DFT results

formula & space group & system & experiment & method & remark & result \\
\hline
TiNbN2 & P-6m2 & - & - & r2SCAN & doubtful & intrinsic resistivity at 300 K 67.4 μΩ cm \\
beryllium fluoride & Fm$\bar{3}$m & - & BeF2 (P6222): volume = 12.43 Å³/atom (diffraction) & SevenNet-0 (machine-learned potential) & - & V/N 8.0 Å³ per atom \\
MgZn$_2$SSe$_2$ & I$\bar{4}$m2 & - & - & HSE06@PBE & - & calculated minimum direct band gap 2.971 eV \\
TiAgCuW & P4mm & - & - & MACE-MPA-0 (machine-learned potential) & - & single-crystal elastic constant C11 213.7 GPa; single-crystal elastic constant C12 107.0 GPa; single-crystal elastic constant C13 124.8 GPa; single-crystal elastic constant C33 169.9 GPa; single-crystal elastic constant C44 43.65 GPa \\
HfFeSi & Pnma & - & - & PBEsol & - & density of electronic states g(E) within roughly 0.4 eV on either side of the Fermi level 0.536 states/eV per atom; polycrystalline shear modulus in the Voigt-Reuss-Hill approximation 104.3 GPa; Hill-averaged Young's modulus 266.2 GPa; ν (Hill average) 0.276; polycrystalline longitudinal sound velocity 5.724 km/s; polycrystalline transverse sound velocity 3.183 km/s \\
Sr$_2$Sn & Pnma & - & - & PBEsol & without LO-TO splitting & top zone-centre optical mode 140 cm^-1 \\
boron subphosphide & R$\bar{3}$m & +2.4% biaxial strain in the (0001) plane, other dimensions held & - & vdW-DF-C09 & - & average electron effective mass 0.38 m₀ \\
MgZnSSe & P3m1 & -1% biaxial strain in the (0001) plane & - & PBE0@PBE & - & calculated minimum direct band gap 3.480 eV \\
fcc strontium & - & - & linear thermal expansion coefficient = 22.5 10⁻⁶/K (298 K, CRC Handbook value), Grüneisen parameter = 1.1 (298 K, approximate) & PBE & doubtful: differences from other cells or methods may come from unequal k-meshes, smearings or other settings & linear CTE α$_{avg}$ (300 K) 24.72 ppm/K; mode-averaged Grüneisen parameter at T = 300 K 1.148 \\
InAlN2 & P3m1 & +0.8% biaxial strain in the (0001) plane & - & PBEsol & - & a 3.333 angstrom; lattice parameter c 5.429 angstrom; density 5.397 g cm⁻³; mean nearest-neighbour distance 1.960 angstrom; minimum distance from In to its nearest neighbors 2.101 angstrom; longest In bond length in the first coordination shell 2.181 angstrom \\
ZrTaAl$_2$ & P4/mmm & - & - & r2SCAN & doubtful & average Fermi velocity 5.165 10⁵ m/s \\
fluorite-type PtGa$_2$ & Fm$\bar{3}$m & - & volume = 17.21 Å³/atom (diffraction) & PBE & - & V/N 18.1 Å³ per atom \\